Computed values

We ran HSE06 hybrid DFT on SrAcAlTiO6 (P4/nmm) and found that its formation energy is -3.35 eV per atom. When BeSiB2 (P42/mmc) is calculated with r2SCAN meta-GGA, the density is 2.55 g/cm³, the cohesive energy is 4.79 eV/atom and the states at Fermi level is 0.20 per eV per atom. When Mg2NiCu2Si (C2/m) is calculated with HSE06 hybrid DFT, the calculated band gap is 0.00 eV. We ran GGA-PBEsol on Ba3Sr4Ge13(001) surface (P21/m) and found that its work function is 1.71 eV. We ran r2SCAN meta-GGA on Co2Cr3O12 (R-3) and found that its formation energy is -1.58 eV per atom. When Ce3ON3 (I-43m) is calculated with r2SCAN meta-GGA, the density is 6.06 g/cm³, the energy above competing phases is 167 meV/atom, the cohesive energy is 6.09 eV/atom and the states at Fermi level is 0.92 per eV per atom. We ran r2SCAN meta-GGA on Sr2Bi2O7 (Imma) and found that its density is 7.03 g/cm³, its energy above competing phases is -58 meV/atom and its cohesive energy is 4.42 eV/atom. When Bi2B3Br3 (P1) is calculated with r2SCAN+rVV10, the formation energy is -0.38 eV per atom. We ran HSE06 hybrid DFT on LiOH·H2O (Pm) and found that its calculated band gap is 6.82 eV. When Bi3Sc2Al3O12 (Ia-3d) is calculated with r2SCAN meta-GGA, the bulk modulus is 156 GPa. When MnCuGe (P-62m) is calculated with r2SCAN meta-GGA, the volume is 14.5 Å³ per atom. When La6Th2O8Te5 (I4/mmm) is calculated with r2SCAN meta-GGA, the formation energy is -3.19 eV per atom. We ran HSE06 hybrid DFT on CaIrO3 (Cmcm) and found that its calculated band gap is 0.72 eV. When it is measured, the band gap is 0.34 eV (post-perovskite, resistivity). When the (112) surface of K2TaVN4 (Pbca) is calculated with r2SCAN meta-GGA (remark: perhaps lowered by a distortion), the surface energy is 1.52 J/m². We ran HSE06 hybrid DFT on Zn4Ta2O9 (P-3c1) and found that its calculated least direct gap is 4.90 eV, its calculated band gap with spin-orbit coupling is 4.80 eV, its density is 7.73 g/cm³ and its energy above competing phases is 49 meV/atom. We ran r2SCAN+rVV10 on the (211) surface of Hg2Ta2O7 (Fd-3m) and found that its surface energy is 1.35 J/m². We ran r2SCAN+rVV10 on Sc2Cr3O12 (R-3) and found that its density is 2.63 g/cm³, its energy above competing phases is -71 meV/atom and its cohesive energy is 5.59 eV/atom. When ThCo5P3H (Cmcm) (elements: metals) is calculated with r2SCAN meta-GGA (remark: another defect is cheaper), the energy of the cheapest swap of two unlike atoms is 4.39 eV. We ran HSE06 hybrid DFT on Zn2PtO4 (Cmm2) and found that its formation energy is -1.10 eV per atom. We ran r2SCAN+rVV10, harmonic on CsGe2Nb8Te8 (P422) (element: Cs) and found that its lowest optical phonon at Γ (negative if imaginary) by r2SCAN is -17 cm⁻¹, its highest phonon at Γ without the LO shift by r2SCAN is 364 cm⁻¹, its lowest phonon among the waves that double the cell (negative if imaginary) by r2SCAN is -7 cm⁻¹, its most imaginary phonon (negative, or 0 if there is none) by r2SCAN is -17 cm⁻¹ and its top of the phonon spectrum by r2SCAN is 364 cm⁻¹. We ran r2SCAN meta-GGA on Ta5Au4C3 (R-3m) and found that its volume is 14.7 Å³ per atom. We ran r2SCAN meta-GGA on pyrochlore Lu2Ti2O7 (Fd-3m) and found that its formation energy is -3.60 eV per atom. We ran HSE06 hybrid DFT on Tl16La7UCl40 (Cm) and found that its calculated band gap with spin-orbit coupling is 2.24 eV. We ran r2SCAN meta-GGA on MgZn2O3 (Immm) and found that its density is 5.87 g/cm³, its energy above competing phases is 64 meV/atom and its cohesive energy is 4.20 eV/atom. When BaCuBe12 (Fm-3c) is calculated with r2SCAN meta-GGA, the bulk modulus is 89 GPa. We ran r2SCAN+rVV10 on Cs2InBr3F2 (P4/mmm) and found that its magnetic moment is 0.00 μB per atom. We ran r2SCAN meta-GGA on KTl3Zn2B4O10 (P-1) and found that its mean surface energy of the equilibrium shape is 0.16 J/m², its share of the equilibrium shape on its main form of face is 71 %, its flatness of the equilibrium shape is 3.79, its elongation of the equilibrium shape is 1.88 and its formation energy of a 5 nm particle is -1.938 eV per atom. When TiCd2 (P-3m1) is calculated with GGA-PBEsol, the magnetic moment is 0.00 μB per atom. When SrLa3V4O12 (Pm) is calculated with r2SCAN meta-GGA, the density is 6.32 g/cm³, the energy above competing phases is -1 meV/atom, the cohesive energy is 6.55 eV/atom and the states at Fermi level is 0.28 per eV per atom. We ran r2SCAN meta-GGA on Zr2CN (R-3m) and found that its shear modulus is 180 GPa and its Young's modulus is 435 GPa. When CaPbCu6Al8O24 (Pm-3) is calculated with r2SCAN meta-GGA, the formation energy is -2.11 eV per atom. We ran r2SCAN meta-GGA on Hf2OsTl(102) surface (P4/mmm) and found that its work function is 4.23 eV.